Calculated properties

* hexagonal CrH (P63/mmc): RPBE formation energy 0.07 eV per atom [measured: formation enthalpy -6 kJ/mol (298 to 423 K)]
* AlOCl (Pmmn): vdW-DF-cx formation energy -2.52 eV per atom [measured: formation enthalpy -794.8 kJ/mol (powder, 298 K, solution calorimetry)]
* CrF3 (chromium fluoride) (R-3c): optB88-vdW formation energy -2.85 eV per atom [measured: formation enthalpy -1147 kJ/mol (298.15 K, critical assessment of measured equilibria)]
* CuFeSe2 (copper iron selenide) (P-42m): BLYP formation energy -0.34 eV per atom